* IrSi (iridium monosilicide) (F-43m), at 12 GPa: WC density of states within about 0.2 eV of the Fermi energy 0.344 states/eV per atom, mean Fermi velocity ⟨v_F⟩ 8.893 10⁵ m/s
* scheelite thorium germanate, -0.75% biaxial strain in the (001) plane: PBEsol average electron effective mass 0.57 mₑ
* ZrNbO4 (zirconium niobium oxide) (P-4m2): r2SCAN volume 10.9 A^3/atom
* Ta-Pb-Sn compound Ta6PbSn (Pm-3): PET-OMAD-S (machine-learned potential) volume 18.4 A^3/atom
* CsCl-type ruthenium aluminide, +1% biaxial strain in the (111) plane: PBE computed energy gap 0.00 eV; vs lab value: unstrained RuAl (Pm-3m): band gap = 0 eV (metallic, no gap)
* FePSe3 (R-3), -1% biaxial strain in the (0001) plane: PBE+D3(BJ) (remark: doubtful) computed energy gap 0.00 eV; vs lab value: unstrained FePSe3 (rhombohedral, R-3): optical gap = 1.3 eV
* ZnHfO3 (zinc hafnium oxide) (R3c): PBEsol computed energy gap 3.54 eV
* GeSi2C3 (P63mc): PBE static dielectric constant ε_0 10.7
* ZnSnN2 (zinc tin nitride) (R3m): rev-vdW-DF2 (remark: without LO-TO splitting) ω_max(Γ) 573 cm^-1
* thortveitite-type indium germanate: PBE minimum first-shell distance around In 2.152 Å, maximum distance from In to its first-shell neighbors 2.255 Å
* YScGa2O6 (P21/c): HSE06 computed energy gap 3.97 eV
* Ti-Ta-Al compound TiTaAl4 (Imma), +3% uniaxial strain along [010], other dimensions held: MACE-MPA-0 (machine-learned potential) elastic strain energy 7.948 meV/atom, longitudinal stress in uniaxial tension (+) or compression (−) 5.173 GPa